Computed values

Ta5Rh (space group P4/mmm), +1% biaxial strain in the (001) plane by hybrid DFT (HSE06) → calculated band gap 0.00 eV
hcp gold by hybrid DFT (HSE06) → volume 17.6 Å³/atom [expt.: volume = 17.77 Å³/atom (diffraction)]
LaAu2Zn2 (space group Fmmm) by WC → density of states within about 0.4 eV of the Fermi level 0.572 states/eV per atom
In2Al5As4P3 (space group R3m), (0001) in-plane biaxial strain of -1% by DFT (r2SCAN) → lowest optical phonon at the zone centre (negative if imaginary) 35.05 cm⁻¹, mean electronic relative permittivity 8.450, long-wavelength refractive index (mean over directions) 2.907
Rb2AuCl (space group Cmcm), uniaxially strained by +2.4% along [010] by hybrid DFT (HSE06) → volume 38.5 Å³/atom
GaB2NP2 (space group P3m1) by DFT (PBEsol) → electron effective mass 0.24 m_e
Al6N2P3As (space group P3m1), constrained to the Ga6N2P3As lattice by hybrid DFT (HSE06) → calculated band gap 0.33 eV
ZnHgSe2 (space group Cm) by DFT (PBEsol) → shear modulus (Hill average) 19.21 GPa, Young's modulus (Hill average) 51.76 GPa, highest zone-centre vibration of the computed cell 208.5 cm⁻¹, energy of mixing from ZnSe and HgSe in the P63mc structure 20.29 meV/atom, Poisson's ratio (Hill average) 0.347, longitudinal speed of sound in a polycrystal 3.444 km/s
Zr3TiN4O2 (space group Amm2) by AM05 (remark: doubtful: it includes the strain energy of another functional's geometry) → energy of mixing from Zr2N2O and Ti2N2O in the I4/mmm structure 21.57 meV/atom
Rb2SeO2F4 (space group I4/mmm) by SevenNet-0 (machine-learned potential) → volume 18.8 Å³/atom
ZrCu2Zn (space group Fm-3m) by DFT (r2SCAN) → lowest optical phonon at the zone centre (negative if imaginary) 136.2 cm⁻¹
strontium dialuminate (SrAl4O7) (space group C2/c), uniaxially strained by +2% along [010] by DFT (PBEsol) → lowest optical phonon at the zone centre (negative if imaginary) 97.30 cm⁻¹, mean electronic relative permittivity 2.841, long-wavelength refractive index (mean over directions) 1.685 [expt.: unstrained SrAl4O7 (C2/c): refractive index = 1.614 (at 589 nm, least principal value)]